When K3TaNbSbO9 [Amm2] is calculated with PBE (remark: doubtful: it includes the strain energy of another functional's geometry), the energy of formation is -2.16 eV/atom.
When a neutral vacant Al site (Va(Al)) (site 6 of 6) in Ta2WMoAl12 [Pmmm] (32-atom supercell) is calculated with PBEsol (remark: doubtful), the density of states within about 0.4 eV of the Fermi level is 0.264 states/eV per atom.
When InSbSe3 [R3m] is calculated with r2SCAN+D3(BJ), the lattice constant a is 4.001 Å, the lattice constant c is 28.41 Å, the density is 5.990 g/cm³, the mean distance to the nearest neighbour is 2.755 Å and the mean spacing of the layers is 9.468 Å. Experiment gives InSbSe3 (α, orthorhombic) a density of 6.16 g/cm³.
We ran HSE06 on GaAlSbP [Cm] and found that its computed band gap is 1.21 eV.
We ran PBEsol on fluorite-type PtSn2 [Fm-3m] and found that its density of states within about 0.2 eV of the Fermi level is 0.347 states/eV per atom and its mean Fermi velocity is 8.809 10⁵ m/s.
When a sheet of GeCrTe3 [R-3] (1L nanosheet) is calculated with HSE06, the ionization energy is 5.16 eV.
We ran PBEsol on the In4GaSb5(100) surface [Imm2] (6.8 Å thin film) and found that its ionization energy is 4.62 eV.
We ran MACE-MPA-0 (machine-learned potential) on BiYO2Te [I4mm] and found that its volume is 20.2 Å³/atom.
When the HfZr2CN2(10-10) surface [P-3m1] (5.6 Å thin film) is calculated with PBE, the density of states within about 0.2 eV of the Fermi level is 0.554 states/eV per atom.
When the SnCSi6(11-20) surface [R3m] (3.7 Å thin film) is calculated with LDA, the computed smallest direct gap is 0.555 eV.
When a sheet of HfSTe [P3m1] (4 layers) is calculated with LDA (remark: doubtful), the work function is 4.89 eV.
We ran HSEsol on the (11-20) surface of PbSnS2 [R-3m] (6.3 Å film) and found that its work function is 4.19 eV. Experimentally, Sn0.5Pb0.5S (alloy, orthorhombic layered (SnS type), Pnma) has a work function of 4.2 eV (film, (100) face, UPS).